At the r2SCAN level, gamma-TiAl in P4/mmm shows an a of 2.815 Å and a cell parameter along the c axis of 4.052 Å. Experimentally, TiAl (tetragonal P4/mmm) has a = 2.831, c = 4.067 Å (phase in multiphase Ta-doped Ti-Al alloy, XRD Rietveld refinement).
According to PBEsol, LaBiO3 in P21/c has an a of 6.965 Å, a b-axis length of 6.327 Å and a cell parameter along the c axis of 7.711 Å.
At the r2SCAN level, Nb replacing Zr in ScZr4 intermetallic in C2/m, No. 12 (1 in 24) shows an a of 10.16 Å, a b-axis length of 4.500 Å, a cell parameter along the c axis of 7.187 Å, a mean distance between the dopant and its 12 nearest neighbours of 3.161 Å and a change in average atomic volume of -0.880 %.
According to PBEsol, PuCl3 (plutonium chloride) in P6_3/m, No. 176 has an a of 7.288 Å and a cell parameter along the c axis of 4.155 Å. In experiments on it, a = 7.394, c = 4.243 Å (hexagonal).
According to HSE06, Cs2RuF2Br4 in I4/mmm, No. 139 has an a of 7.675 Å, a cell parameter along the c axis of 10.45 Å, a mass density of 3.909 g/cc, an average nearest-neighbor distance ⟨d_NN⟩ of 2.578 Å and an average nearest-neighbor distance for bromine atoms of 2.505 Å.
According to r2SCAN, fct CoPt has an a of 2.675 Å and a cell parameter along the c axis of 3.731 Å. Measurements on CoPt (P4/mmm) find a = 2.691, c = 3.684 Å (diffraction).
At the r2SCAN level, Cu5P2 (copper phosphide) in Ibam, No. 72 shows an a of 5.749 Å, a b-axis length of 11.22 Å, a cell parameter along the c axis of 5.374 Å, a mass density of 7.274 g/cc, an average nearest-neighbor distance ⟨d_NN⟩ of 2.353 Å and a minimum atomic pair distance r_min of 2.320 Å.
According to r2SCAN, Mg3LaY2Ir3 in Amm2 has an a of 4.110 Å, a b-axis length of 12.60 Å, a cell parameter along the c axis of 7.333 Å, a mass density of 8.448 g/cc, an average nearest-neighbor distance ⟨d_NN⟩ of 2.805 Å and a minimum atomic pair distance r_min of 2.662 Å.